Simulation summary

SmCrO3 in Pnma
functional: BLYP
formation energy: -2.88 eV/atom

rhodium silicide in P21/c
functional: MS2
volume: 13.0 Å³/atom
experiment: volume 13.04 Å³/atom (diffraction)